a Pourbaix diagram (r²SCAN+rVV10, with tabulated energies of ions and oxides) predicts that ordered Bi2Te1.5Se1.5 (P-3m1) has a max. dissolved or volatilized atom fraction (O and H not counted, pH 7, E = −0.7 to 0.7 V) of 60 %, a volume of oxygen-bearing solid products relative to the original volume at the maximum Pourbaix decomposition energy (pH 7, −0.7 to 0.7 V) of 0.7 and a maximum Pourbaix decomposition energy at pH 7 from −0.7 to 0.7 V of 0.71 eV atom⁻¹.